Simulation summary

* Mo3Ni intermetallic (space group Pm-3m): GGA-PBE volume 15 Å3/atom
* GaAl2As3 (space group Imm2): PET-OMAD-S (machine-learned potential) volume 23 Å3/atom
* rock-salt CaO (space group Fm-3m), +2.4% biaxial strain in the (001) plane: GGA-PBEsol volume 14 Å3/atom; vs measured: unstrained CaO (Fm-3m): volume = 13.97 Å³/atom (293 K, diffraction)
* C54 Si2Ti (space group Fddd), +2% biaxial strain parallel to (001): r²SCAN volume 14 Å3/atom; vs measured: unstrained Si2Ti (Fddd): volume = 14.14 Å³/atom (diffraction)
* B2 AuZn (space group Pm-3m): GGA-PBEsol volume 15 Å3/atom; vs measured: volume = 15.48 Å³/atom (diffraction)
* AlB2-type B2Zr (space group P6/mmm), P = 5 GPa: LDA volume 10 Å3/atom; vs measured: B2Zr (P6/mmm) at ambient pressure: volume = 10.18 Å³/atom (diffraction)
* niobium carbide (NbC2) (space group P6/mmm): GGA-PBE volume 9 Å3/atom
* ordered Mg0.5Zn0.5Se (space group P-4m2): PBE+D3(BJ) volume 25 Å3/atom
* lithium mercury phosphide (LiHgP) (space group F-43m): LDA volume 18 Å3/atom
* indium gallium aluminum phosphide (InGaAlP3) (space group P3m1): GFN1-xTB (tight binding) volume 23 Å3/atom
* MoAl3 intermetallic (space group Pm-3m): r²SCAN volume 15 Å3/atom; vs measured: MoAl3 (Cm): volume = 15.11 Å³/atom (diffraction)
* In2NP (space group P-4m2): PBE+D3 volume 21 Å3/atom